First-principles data

Ti7Si4N13 in R-3m, rhombohedral was studied in DFT-PBEsol, where its volume equals 10 A^3/atom.
CdO2 in Pnnm, orthorhombic was studied in DFT-HSE06, where its calculated energy band gap equals 2.7 eV.
Within r2SCAN+U, Nb3V5O20 in P1, triclinic is found to have a static relative permittivity of 28.
Within rev-vdW-DF2, CO2 phase III is found to have a volume of 15 A^3/atom. In the lab, CO2 (Pa-3) shows a volume of 14.82 Å³/atom (150 K, diffraction).
Within r2SCAN+rVV10, LaBi2 in Pnnm, orthorhombic is found to have a bulk modulus B of 54 GPa.
Within DFT-r2SCAN, LaCoN2 in I-42d, tetragonal is found to have a bulk modulus B of 152 GPa.
AgAsS in Pnma, orthorhombic was studied in DFT-r2SCAN, where its volume equals 23 A^3/atom.
Within DFT-r2SCAN, Ge2Mo2N5 in P6_3/mmc, hexagonal is found to have a shear modulus of elasticity of 73 GPa and a Young's modulus (Y) of 180 GPa.
Li12Mg3Si4 in I-43d was studied in DFT-r2SCAN, where its volumetric mass density equals 1.47 g cm⁻³, its atomisation energy per atom equals 2.49 eV/atom and its total density of states (TDOS) at EF equals 0.084 per eV per atom.
ScAlTeO6 in P312 (temperature: 300) was studied in Boltzmann equation in r2SCAN, where its κl,avg at T = 300 K (r²SCAN) equals 14.5 W/m·K, its 300 K lattice thermal conductivity (LTC) in the lowest-κ direction from r2SCAN Boltzmann transport calculations equals 11.58 W/m·K, its anisotropy factor κ_lat(max)/κ_lat(min) at T = 300 K from the BTE with the r2SCAN meta-GGA equals 1.38, its mean fractional phonon linewidth at T = 300 K from r²SCAN Boltzmann transport calculations equals 0.85 % and its fractional contribution of intermode tunnelling to κph at T = 300 K from the phonon Boltzmann equation in r2SCAN equals 1.30 %.
Within DFT-HSE06, PHF4 in Cmcm, orthorhombic is found to have a calculated energy band gap of 9.7 eV.
CdInPS in R3m, rhombohedral was studied in DFT-r2SCAN, where its bulk modulus B equals 64 GPa.
BaTe3 in P-42_1m, tetragonal was studied in r2SCANh, where its net magnetization equals 0.0 Bohr magnetons per atom.
NaSrHgBi in P4_2/mmc, tetragonal was studied in DFT-HSE06, where its calculated minimum direct energy gap equals 0.43 eV.
Cs5GeSbAs2 in Pnma was studied in DFT-HSE06, where its formation energy equals -0.5 eV/atom.
GaAlB2As4 in I-4 was studied in DFT-r2SCAN, where its calculated energy band gap equals 1.2 eV.
BiW3Se6 in P-6m2, hexagonal was studied in r2SCAN, with independent particles, where its optical constant k of the film at 365 nm equals 1.90 and its film refractive index at 365 nm equals 2.92.
Within r2SCAN+U, AlVO3 in R3c, rhombohedral is found to have a shear modulus of elasticity of 102 GPa and a Young's modulus (Y) of 267 GPa.
Within DFT-PBEsol, a (10-10) slab of YCuZn4 in P-6m2, hexagonal is found to have a surface energy γ of 1.4 J m⁻².
InGe2P in Cm, monoclinic was studied in r2SCAN+rVV10, where its volume equals 25 A^3/atom.
Cs4MgZn5Te8 in P-42m, tetragonal was studied in Meep, on r2SCAN with the gap of HSE06, where its wire grid polarizer contrast ratio at 248 nm equals 51.5 dB and its wire-grid transmission for the passed polarisation at 248 nm equals 41 %.
Within DFT-r2SCAN, LiAl2 in P6_3/mmc, hexagonal is found to have a formation energy of -0.1 eV/atom.
Within phonons at Γ and the response to a field (r2SCAN), NaHgCdInTe4 in I-4 (temperature: 600, bands: hse06, carriers: holes, doping: 19) is found to have a static dielectric constant used in AMSET of 13.3 and an effective polar phonon energy of 11 meV.
Within DFT-r2SCAN, ZrF2 in P-1 is found to have a shear modulus of elasticity of 35 GPa and a Young's modulus (Y) of 91 GPa.
Within DFT-r2SCAN, BaAgCrTeO6 in R3, rhombohedral is found to have a net magnetization of 0.3 Bohr magnetons per atom.
LiTi3N4 in Pm-3m, cubic was studied in phonons alone in PBEsol, at 300 K, where its 300 K mean free path of conduction electrons equals 8.2 nm.
Sr2Fe3O3Se2 in Pbam was studied in DFT-r2SCAN, where its volumetric mass density equals 5.75 g cm⁻³, its decomposition energy ΔEd (compound minus competing phases) equals 100 meV/atom and its atomisation energy per atom equals 4.82 eV/atom.
Within DFT-r2SCAN, a (112) slab of Li8CuAg2AuSb4 in I-42m, tetragonal (remark: may be polar) is found to have a surface energy γ of 0.5 J m⁻².
A (010) slab of Ta3N in Immm, orthorhombic was studied in r2SCAN+rVV10, where its work function Φ equals 4.4 eV.
Within DFT-HSE06, TiO2 in C2/m is found to have a calculated energy band gap of 4.5 eV. In experiments on TiO2 (phase not stated), the band gap is 3.2 eV.
Ba8O7 in R-3m, rhombohedral was studied in optB86b-vdW, where its formation energy equals -2.5 eV/atom.
Ga5As5H5I2BrCl2 in P3m1, trigonal was studied in HSE06+D3, where its calculated energy band gap equals 1.4 eV.